Computed values

When fcc scandium is calculated with PBEsol, the lattice constant a is 4.552 Å. In the lab, Sc (Fm-3m) shows a = 4.541 Å (diffraction).
When ordered CoGe<sub>0.5</sub>Si<sub>0.5</sub> [#4] is calculated with PBEsol, the lattice constant a is 4.485 Å, the lattice constant b is 4.486 Å, the lattice constant c is 4.496 Å, the density is 8.026 g/cm³, the mean distance to the nearest neighbour is 2.327 Å and the β of the conventional cell is 90.54 °.
When Y2Sc5InN8 [Cmmm] is calculated with r2SCAN, the lattice constant a is 6.579 Å, the lattice constant b is 9.224 Å and the lattice constant c is 6.581 Å.
We ran PBEsol on aluminum-site germanium (next to 4 Cu and 4 Ir) in IrCoCu2Al4 [P4mm] (6.25% Ge-doped) and found that its lattice constant a is 2.957 Å, its lattice constant c is 11.60 Å, its mean distance from the doped site to its 8 nearest neighbours is 2.588 Å and its change in volume per atom is 0.434 %.
When Rb substituting for K in KNbO3 [P4mm] (1 in 8) is calculated with r2SCAN, the lattice constant a is 3.979 Å, the lattice constant c is 4.128 Å, the mean distance from the doped site to its 12 nearest neighbours is 2.870 Å and the change in volume per atom is 0.686 %.
We ran PBE+D3(BJ) on Sb2Se2Te [R-3m] and found that its lattice constant a is 4.102 Å, its lattice constant c is 28.56 Å, its density is 6.333 g/cm³, its mean distance to the nearest neighbour is 2.876 Å and its mean spacing of the layers is 9.519 Å. As measured, it has a = 4.105 Å (tetradymite type).
We ran r2SCAN on GaAlAsSb [#25] and found that its lattice constant a is 4.182 Å, its lattice constant b is 4.184 Å and its lattice constant c is 5.920 Å.
We ran PBE on AgCd<sub>2</sub>CCl [#99] and found that its lattice constant a is 4.639 Å and its lattice constant c is 4.425 Å.
We ran PBEsol on CaSn [Cmcm] and found that its lattice constant a is 4.739 Å, its lattice constant b is 11.45 Å, its lattice constant c is 4.330 Å, its density is 4.488 g/cm³, its mean distance to the nearest neighbour is 3.063 Å and its shortest distance between two atoms is 2.912 Å. Experiment gives CaSn (Cmcm) a = 4.81, b = 11.54, c = 4.35 Å (base-centered orthorhombic Cmcm, single crystal, single-crystal X-ray diffraction, on the paper's own axes).
We ran PBEsol on Zr on the Ta site in Li<sub>2</sub>TaNbO<sub>6</sub> [#146] (1 in 4) and found that its lattice constant a is 5.153 Å, its lattice constant c is 13.88 Å, its mean distance from the doped site to its 6 nearest neighbours is 2.081 Å and its change in volume per atom is 1.209 %.
When Zn on the Al site in SrAl<sub>2</sub>Si<sub>2</sub> [#164] (1 in 12) is calculated with PBEsol, the lattice constant a is 4.166 Å, the lattice constant c is 7.363 Å, the mean distance from the doped site to its 4 nearest neighbours is 2.536 Å and the change in volume per atom is -0.117 %.
When Sn<sub>2</sub>GePb [#156] is calculated with PBE, the lattice constant a is 4.585 Å, the lattice constant c is 7.658 Å, the density is 6.160 g/cm³, the mean distance to the nearest neighbour is 2.768 Å and the shortest distance between two atoms is 2.704 Å.